Simulation summary

tetragonal Sn5PoTe4 (space group I4/m, tetragonal) / r2SCAN+rVV10 / net magnetization: 0.00 Bohr magnetons per atom
tetragonal LiTiPtGa (space group I-4m2, tetragonal) / HSE06 hybrid DFT / V/N: 14.4 Å³ per atom
orthorhombic YCoC (space group Pmmm, orthorhombic), (102) facet / r2SCAN meta-GGA / γ_surf: 2.04 J m⁻²
rhombohedral BiMg2GaO6 (space group R3, rhombohedral), carriers: electrons / full matrix elements in PBEsol, on HSE06's bands / electron mobility calculated with full electron–phonon matrix elements: 180 cm²/Vs
triclinic Zn6Mn5Ge2SiN14 (space group P1, triclinic) / r2SCAN meta-GGA / rigidity modulus: 59 GPa / E-modulus: 159 GPa
orthorhombic Ni2CrWO8 (space group Pmma, orthorhombic) / r2SCAN with the gap of HSE06, with independent particles / k (film, λ = 193 nm): 1.06 / 193 nm refractive index (RI) of the film: 2.22
half-Heusler HfNiSn (space group F-43m, cubic), (210) facet, ISPIN = 1 / r2SCAN meta-GGA / γ_surf: 2.20 J m⁻²
trigonal Mg12Ti3CO13N (space group P3m1, trigonal) / r2SCAN meta-GGA / ΔHf: -2.75 eV/atom
orthorhombic Mo3O7F2 (space group Amm2, orthorhombic), wavelength: 555, thickness: 200 / r2SCAN, for the best-conducting or the mean polarisation / energy of the first plasmon for the polarisation of highest conductivity or averaged over polarisations: 1.94 eV
hexagonal HfIrSn (space group P-62c, hexagonal) / r2SCAN meta-GGA / net magnetization: 0.00 Bohr magnetons per atom
orthorhombic Lu2MoCo2 (space group Immm, orthorhombic) / r2SCAN meta-GGA / crystallographic density Dx: 10.57 g/cm3 / formation energy ΔEcp relative to the most competing phases: 100 meV per atom / cohesive energy: 4.82 eV/atom / electronic DOS g(EF): 0.74 per eV per atom
Ag6Zn2Si (space group Imm2) / r2SCAN meta-GGA / rigidity modulus: 36 GPa / E-modulus: 96 GPa
monoclinic Bi2Ge2O7 (space group P21/c, monoclinic) / HSE06 hybrid DFT / calculated Eg: 4.77 eV
trigonal Tl2ZnO2 (space group P3m1, trigonal) / HSE06 hybrid DFT / calculated minimum vertical gap between the valence and conduction bands: 1.61 eV
Sc10Ti4N15 (space group C2/m), (101) surface / r2SCAN meta-GGA / γ_surf: 1.22 J m⁻²
rhombohedral HfV(BO3)2 (space group R-3, rhombohedral) / r2SCAN+U / V/N: 10.1 Å³ per atom
In4AsP3 (space group Pmn21), (010) surface / r2SCAN+rVV10 / γ_surf: 0.70 J m⁻²
BeGeN2 (space group P-4m2) / r2SCAN meta-GGA / calculated minimum vertical gap between the valence and conduction bands: 3.71 eV; vs measured: BeGeN2 (Pmc21): band gap 4.9 eV (powder, diffuse reflectance)
cubic perovskite SrNbO3 (space group Pm-3m), (210) surface / r2SCAN meta-GGA / γ_surf: 1.41 J m⁻²
Ga3GeSbAs2 (space group Imm2), wavelength: 850, thickness: 800, diameter: 10, bias: 2.8, gap: HSE06, bands: hse06 / a photodiode's simulation (drift-diffusion, with HSE06's gap and carriers and r2SCAN+rVV10's spectrum) / photodiode 3 dB bandwidth: 109.24 GHz / QE (λ = 850 nm): 94 % / efficiency-bandwidth product: 103.01 GHz / saturation photocurrent density: 41179.8 A/cm²
rhombohedral CdI (space group R-3m, rhombohedral), (0001) facet / r2SCAN meta-GGA / γ_surf: 0.02 J m⁻²
hexagonal LaSbSiO6 (space group P6322, hexagonal) / r2SCAN meta-GGA / bulk modulus K: 165 GPa
tetragonal ZnBeS2 (space group P-4m2, tetragonal) / HSE06 hybrid DFT / net magnetization: 0.00 Bohr magnetons per atom
GaBi (space group P4/nmm) / r2SCAN+rVV10 / bulk modulus K: 32 GPa
tetragonal LiLuMg18Se16S4 (space group P4/mmm, tetragonal) / r2SCAN meta-GGA / calculated Kane energy parameter of the lowest vertical band-to-band transition: 0.01 eV
tetragonal In4ON3 (space group I-42m, tetragonal) / r2SCAN+rVV10 / ΔHf: -0.40 eV/atom
tetragonal LiBTe2 (space group I-42d, tetragonal), (101) facet / r2SCAN+rVV10 / γ_surf: 0.44 J m⁻²
rhombohedral HfNbC2 (space group R-3m, rhombohedral), spin-orbit: if heavy / Ziman's formula (on r2SCAN's electron-phonon coupling, with PBEsol's spin-orbit correction) / phonon-limited TCR at room temperature (r2SCAN, including any SOC correction): 0.445 % per K
trigonal LiLu4MgPt4Bi5 (space group P3m1, trigonal) / r2SCAN meta-GGA / calculated Eg: 0.00 eV
monoclinic Ag2AuGe2Si3P6 (space group Cm, monoclinic) / strained cells' stresses (r2SCAN) / longitudinal elastic constant cl (input to AMSET): 145 GPa
orthorhombic TaPt2 (space group Immm, orthorhombic) / r2SCAN meta-GGA / rigidity modulus: 112 GPa / E-modulus: 297 GPa
monoclinic Cu2CdGeTe2S2 (space group C2, monoclinic), (100) facet / r2SCAN meta-GGA (remark: may be polar) / γ_surf: 0.72 J m⁻²